Li$_2$NbBiO$_6$ (11-20) surface in R-3, 10.4 Å slab; HSE06@PBE; theoretical bandgap: 2.35 eV
Si in C2/m, (001) surface, 17.4 Å film, hydrogen-capped; hybrid DFT (HSE06); theoretical bandgap: 1.43 eV; vs experimental value: bulk Si (diamond-type): band gap = 1.1 eV (indirect)
ordered Hf$_{0.5}$Ti$_{0.5}$O$_2$ (100) surface in I-4m2, 5.9 Å slab; DFT (PBE); theoretical bandgap: 2.53 eV; vs experimental value: Hf0.5Ti0.5O2 (orthorhombic, Pbcn): optical gap = 3.42 eV (nanostructure, nanocrystalline sputtered film, allowed indirect transition, optical transmission)
InSb3Se3Te3 in Cm; DFT (LDA); theoretical bandgap: 0.00 eV
SnSTe in P3m1, sheet, 3 layers; PBE+D3(BJ); theoretical bandgap: 0.00 eV
NbB$_2$, (11-20) slab, thickness ≈ 9 Å, Hf substituted for the outermost Nb; DFT (PBE); theoretical bandgap: 0.00 eV
double perovskite Ca$_2$ZnWO$_6$; DFT (LDA); theoretical bandgap: 2.99 eV
ordered W$_{0.5}$Mo$_{0.5}$, (010) slab, thickness ≈ 9 Å, indexed as {110} in the underlying cubic cell; DFT (PBE); theoretical bandgap: 0.00 eV
ZnBi2O6 in P42/mnm; DFT (PBE); theoretical bandgap: 0.00 eV; vs experimental value: optical gap = 1.53 eV (diffuse reflectance)
ordered W$_{0.75}$Mo$_{0.25}$S$_{1.5}$Se$_{0.5}$ in Cm, 2D sheet, 1 ML; PBE+D3(BJ); theoretical bandgap: 1.72 eV
ordered W$_{0.5}$Mo$_{0.5}$STe in Cm, 2D sheet, 1 ML; r2SCAN+rVV10; theoretical bandgap: 1.39 eV
LaSO in Cmce; HSE06@PBE; theoretical bandgap: 2.55 eV; vs experimental value: optical gap = 2.56 eV (the onset of absorption within the sulphur pairs, at an unstated temperature, by diffuse reflectance, on a powder)
Mg2SnSiN4 in I-4, (100) surface, 4.7 Å film; r2SCAN+D3(BJ); theoretical bandgap: 1.16 eV
WMoN (11-20) surface in R3m, 4.3 Å slab; DFT (LDA); theoretical bandgap: 0.00 eV
CsCl-type CsH in Pm-3m, (110) surface, 16.3 Å film; DFT (r2SCAN); theoretical bandgap: 2.62 eV; vs experimental value: CsH (Fm-3m): band gap = 4.4 eV (at zero pressure)
BN in P-6m2, 2D sheet, number of layers: 4; rev-vdW-DF2; theoretical bandgap: 4.33 eV; vs experimental value: BN (P-6m2): optical gap = 5.83 eV (film, 1 layer, UV-vis absorption)
CdSnO$_3$ in C2/m; HSE06@PBE; theoretical bandgap: 2.27 eV; vs experimental value: CdSnO3 (perovskite): band gap = 3.0 eV
In$_3$AlGa$_2$Se$_6$, 2D sheet; DFT (LDA); theoretical bandgap: 1.35 eV
BaAlSi (11-20) surface in P-6m2, 8.6 Å slab; DFT (LDA); theoretical bandgap: 0.00 eV
3R-MoS$_2$ in R3m; HSE06@PBE; theoretical bandgap: 1.23 eV
ordered BeCd$_{0.5}$Zn$_{0.5}$Te$_{1.5}$Se$_{0.5}$ (010) surface in Cm, 4.1 Å slab; HSE06@PBE; theoretical bandgap: 3.45 eV
NaScSTe in R3m; DFT (LDA); theoretical bandgap: 0.41 eV
ordered SnSe$_{0.75}$S$_{1.25}$, 2D sheet; DFT (LDA); theoretical bandgap: 0.90 eV
Cu$_3$Ir in Pm-3m; DFT (PBEsol); theoretical bandgap: 0.00 eV
GaAl$_2$BN$_4$ in Aem2; HSEsol; theoretical bandgap: 4.13 eV
Ce2O2Te in I4/mmm; DFT (PBE); theoretical bandgap: 0.00 eV; vs experimental value: optical gap = 2.1 eV (roughly, at an unstated temperature, from a diffuse-reflectance Tauc plot, on a powder)
BiSbSeSTe in P2/m; HSE06@PBE; theoretical bandgap: 1.02 eV
Sn$_3$GeHfSiN$_8$ in Pm; DFT (PBE); theoretical bandgap: 0.95 eV
In$_2$Ga$_4$Se$_3$S$_3$ in Cm, 2D sheet, 1 ML; HSE06@PBE; theoretical bandgap: 2.70 eV
ordered Al$_{0.4}$In$_{0.4}$Ga$_{0.2}$P$_{0.6}$As$_{0.4}$ in Pm; DFT (LDA); theoretical bandgap: 0.65 eV
HfSiTe in P4/nmm; DFT (PBE); theoretical bandgap: 0.00 eV
hcp Ni (0001) surface, 16.3 Å slab; DFT (PBEsol); theoretical bandgap: 0.00 eV; vs experimental value: bulk Ni (phase not stated): band gap = 0 eV (a metal, no gap)